How well do first-principles methods describe GdTlS2 (R-3m)?

Lattice constant a: calculated: GGA-PBEsol 4.008 Å | expt.: 4.1 Å (alpha-NaFeO2 type); 4.052 Å (polycrystal, X-ray diffraction); 4.048 Å (diffraction)
Lattice constant c: calculated: GGA-PBEsol 22.05 Å | expt.: 22.4 Å (diffraction); 22.404 Å (polycrystal, X-ray diffraction)